Simulation summary

| crystal | space group | system | expt. | theory | remark | result |
|---|---|---|---|---|---|---|
| CoF2 | No. 205 | spins tetrahedral | CoF2 (rutile, P42/mnm): ordered moment 2.57 μB (powder, for Co, neutron diffraction) | PBEsol | - | density of states N(E) averaged over approximately E_F ± 0.4 eV 1.306 states/eV per atom; highest spin moment of any atom 2.583 μ_B |
| RuNi2Si2 | No. 139 | - | - | SevenNet-0 (machine-learned potential) | - | E_f -0.3 eV atom⁻¹ |
| TiTaMo4 | F-43m | - | - | r2SCAN | - | average volume per atom 17 A^3/atom |
| ZrSnSSe3 | - | two-dimensional (2D) nanosheet | - | r2SCAN | - | valence band maximum below the vacuum level 6.2 eV |
| ordered TiGe0.4Si0.6 | No. 10 | - | - | r2SCAN | - | average volume per atom 15 A^3/atom |
| NbF5 | No. 85 | at 4.5 GPa | - | HSE06+D3 | doubtful | hole effective mass m_h* harmonically averaged over directions 5.796 m₀ |
| Y3ScGa4O12 | No. 6 | - | - | r2SCAN+D3(BJ) | - | electron band mass 0.53 m₀ |
| COSe | No. 160 | - | - | HSE06+D3 | - | calculated direct band gap 5.476 eV; hole effective mass m_h* harmonically averaged over directions 2.760 m₀; G_VRH 2.58 GPa; E_VRH 6.47 GPa; second-order elastic constant C11 6.75 GPa; second-order elastic constant C12 2.57 GPa |
| PdAlSn | R3m | - | - | PET-OMat-S (machine-learned potential) | - | average volume per atom 19 A^3/atom |
| cubic perovskite TlNiF3 | Pm-3m | - | a = 4.1 Å (cubic perovskite, after heat treatment under high pressure) | HSE06 | - | unit-cell parameter a 4.117 Å; density ρ 7.614 g/cm^3; average nearest-neighbor distance 2.229 Å; minimum first-shell distance around Ni 2.059 Å; maximum distance from Ni to its first-shell neighbors 2.059 Å |
| Ni5PdGe3 | No. 38 | - | - | LDA | - | density of states N(E) averaged over approximately E_F ± 0.2 eV 0.297 states/eV per atom |
| CrVTiN3 | P3m1 | - | - | LDA | not the ground state | net spin moment 0.3 μB per atom |
| V4MnMo3 | No. 123 | P4/mmm order with 33% unlike pairs | - | r2SCAN | - | density of states N(E) averaged over approximately E_F ± 0.4 eV 0.673 states/eV per atom; energy relative to the ordered Im-3m structure -3.826 meV per atom |
| ordered Zr2ZnIn0.25Ga0.75 | No. 71 | -4.5% biaxial strain in the (010) plane | - | r2SCAN | - | unit-cell parameter a 5.825 Å; unit cell dimension b 8.390 Å; cell length c 11.93 Å; density ρ 7.490 g/cm^3; average nearest-neighbor distance 2.890 Å; minimum first-shell distance around Zr 2.892 Å |
| CsMnOsO6 | No. 162 | - | - | MS-PBEl | - | net spin moment 0.2 μB per atom |
| ordered LiLuPdSi0.5Ge0.5 | No. 160 | - | - | r2SCAN | - | electron band mass 0.36 m₀ |